DFT results

Measurements on unstrained MgAl2S4 (Pnma) find a volume of 19.10 Å³/atom (diffraction). olivine-type magnesium thioaluminate ((010) in-plane biaxial strain of +2.25%) was studied in PET-OMat-S+D3(BJ) (machine-learned potential), where its atomic volume equals 19.3 A^3/atom.

Within MACE-MPA-0 (machine-learned potential), Ba2SrTi3O9 [Cmmm, #65] (external pressure of 5 GPa) is found to have an atomic volume of 12.5 A^3/atom.

Within PBEsol, VFeSi [F-43m, #216] is found to have an atomic volume of 13.2 A^3/atom.

MgZnO2 [Pmn21, #31] was studied in AM05, where its atomic volume equals 12.0 A^3/atom.

Within WC, antiperovskite Co3SnC [Pm-3m] (-1.2% biaxial strain in the (001) plane) is found to have an atomic volume of 10.9 A^3/atom.

FeB-type titanium monosilicide (uniaxially strained by +1.6% along [001]) was studied in PBEsol, where its atomic volume equals 14.6 A^3/atom.

When unstrained WS2 (P63/mmc) is measured, the volume is 17.68 Å³/atom (diffraction). Within r2SCAN+D3(BJ)-ATM, tungsten(IV) sulfide [P63/mmc, #194] ((0001) in-plane biaxial strain of -1.2%) is found to have an atomic volume of 17.8 A^3/atom.

InGa2N3 [P3m1] was studied in PBE, where its atomic volume equals 13.2 A^3/atom.